Simulation summary

HSE06 predicts that Mg5HgO6 (P-6m2) has a calculated band gap of 1.1 eV.
HISS gives Be2Hg2Se3S (Pm) a calculated band gap of 1.8 eV.
RS-DDH gives MoTe2 (P-6m2) ((0001)-plane biaxial strain: +2%) a calculated band gap of 1.2 eV. As measured, unstrained MoTe2 (2H hexagonal, P63/mmc) has a band gap of 0.83 eV.
HSE06 gives SmAg2In (I4/mmm) a calculated band gap of 0.0 eV.
HISS gives NbVB8 (C2/m) (at p = 3 GPa) a calculated band gap of 0.0 eV.
HSE06 predicts that Ti2Au3 (P4/nmm) has a calculated band gap of 0.0 eV.
PBEsol predicts that LuLaC2 (R-3m) has a calculated band gap of 0.0 eV.
HSE06 gives SiSb2Te4 (R-3m) a calculated band gap of 0.4 eV.
PBEsol+DMFT predicts that Pt7Ni2 (P-31m) has a calculated band gap of 0.0 eV.
r²SCAN gives otavite (CdCO3) (R-3c) (at 6 GPa) a calculated band gap of 3.7 eV.
r²SCAN0 gives Al3NPAs (Imm2) (at p = 5 GPa) a calculated band gap of 2.2 eV.
HSE06 gives SrCu2 (P6/mmm) a calculated band gap of 0.0 eV.